Calculated properties

With DFT-PBEsol, we obtain for Mg2Zn2Se3Te(010) [Cm] (8.3 Å film) an ionization energy of 5.84 eV. Calculations on NbMnIrAl(110) [F-43m] (8.6 Å film) with HISS yield an ionization energy of 5.00 eV. Calculations on a slab model of the (110) surface of PbO2 (about 9 Å thick, with Se for the outermost O) with DFT-PBEsol yield an ionization energy of 6.32 eV. Calculations on BaPdO3(100) [C2/m] (19.5 Å film) with DFT-PBEsol yield an ionization energy of 3.85 eV. With PBEsol+D3(BJ), we obtain for a two-dimensional structure of gamma′-GaSe (3 layers) an ionization energy of 5.19 eV. Measurements on GaSe (phase not stated) find an ionisation energy of 5.4 eV. With TASK, we obtain for cubic CeO2(111) (15.6 Å film) an ionization energy of 6.37 eV. Measurements on CeO2 (Fm-3m) find an ionisation energy of 7.7 eV (film, (111) face, photoelectron spectroscopy). Calculations on RuNbO4(100) [P-421m] (9.6 Å film) with DFT-HSE06 yield an ionization energy of 6.76 eV. Calculations on Cu2ZnI4(101) [I-42m] (10.6 Å film) with r2SCAN+D3(BJ)-ATM yield an ionization energy of 5.42 eV. With DFT (LDA), we obtain for SrNiF4(010) [Cmc21] (14.3 Å film) (remark: not the ground state) an ionization energy of 5.26 eV. Calculations on a two-dimensional structure of GeS [P3m1] (2 layers) with HSEsol (remark: doubtful) yield an ionization energy of 6.76 eV. As measured, GeS (orthorhombic (GeS-type, Pnma)) has an ionisation energy of 5.7 eV (photoemission). Calculations on Ca3FeN3(001) [Cmcm] (12.4 Å film) with MS1 yield an ionization energy of 2.98 eV. With DFT-r2SCAN, we obtain for Ca2GeP2(100) [Cmc21] (7.6 Å film) an ionization energy of 3.33 eV. With DFT-r2SCAN, we obtain for In4NP3(11-20) [P3m1] (8.0 Å film) an ionization energy of 5.49 eV. Calculations on the (010) surface of RbK2SnSb3 [Cm] (4.3 Å film) with DFT-PBEsol yield an ionization energy of 3.09 eV. With r2SCAN+D4, we obtain for a sheet of UB2O6 [C2] (3 layers) an ionization energy of 8.28 eV. With DFT (LDA), we obtain for a two-dimensional structure of pyrophyllite dehydroxylate (Al2Si4O11) (2 layers) an ionization energy of 7.20 eV. With EV93, we obtain for the (010) surface of Sr6SeTe5 [C2/m] (13.9 Å film) an ionization energy of 4.00 eV. Calculations on CaLaAgTe3(010) [P21/m] (8.7 Å film) with HISS+SOC yield an ionization energy of 5.31 eV. Calculations on CoSnF6(10-10) [R-3] (4.5 Å film) with DFT-HSE06 yield an ionization energy of 7.77 eV. Calculations on BiGaO3(010) [Pmc21] (17.6 Å film) with DFT (LDA) yield an ionization energy of 5.84 eV. Calculations on FrLuS2(11-20) [R-3m] (7.9 Å film) with DFT-HSE06 yield an ionization energy of 4.69 eV. Calculations on Ag2TlAsS4(001) [I222] (12.1 Å film) with DFT-HSE06 yield an ionization energy of 6.07 eV. Calculations on BaPbCl4(101) [P4/mmm] (4.1 Å film) with DFT-PBEsol yield an ionization energy of 6.82 eV. With HSE06@PBE, we obtain for the (100) surface of matlockite-type BaFI [P4/nmm] (6.9 Å film) an ionization energy of 5.44 eV. Calculations on the (10-10) surface of MgPb3S2Se2 [R-3m] (5.9 Å film) with DFT-HSE06 yield an ionization energy of 5.19 eV. With PBEsol+D3(BJ), we obtain for a two-dimensional structure of orthorhombic SiP2 [Pnma] (1 layer) an ionization energy of 5.67 eV. Calculations on theta-Al2O3(100) [C2/m] (5.7 Å film) with HSE06@PBE yield an ionization energy of 8.33 eV. Calculations on a slab model of the (11-20) surface of MgZn3Te4 (about 11 Å thick, with Se for the outermost Te) with DFT-r2SCAN yield an ionization energy of 5.60 eV. Calculations on Ba2PoMnO6(110) [Fm-3m] (5.8 Å film) with DFT-HSE06 (remark: not the ground state) yield an ionization energy of 5.92 eV. Calculations on α-ThCl4(100) (12.9 Å film) with DFT-PBEsol yield an ionization energy of 8.18 eV. Calculations on the (100) surface of CsAgCl2 [P4/nmm] (9.9 Å film) with DFT-r2SCAN yield an ionization energy of 5.62 eV. With DFT-r2SCAN, we obtain for a slab model of the (101) surface of PtTe (about 14 Å thick) an ionization energy of 4.91 eV.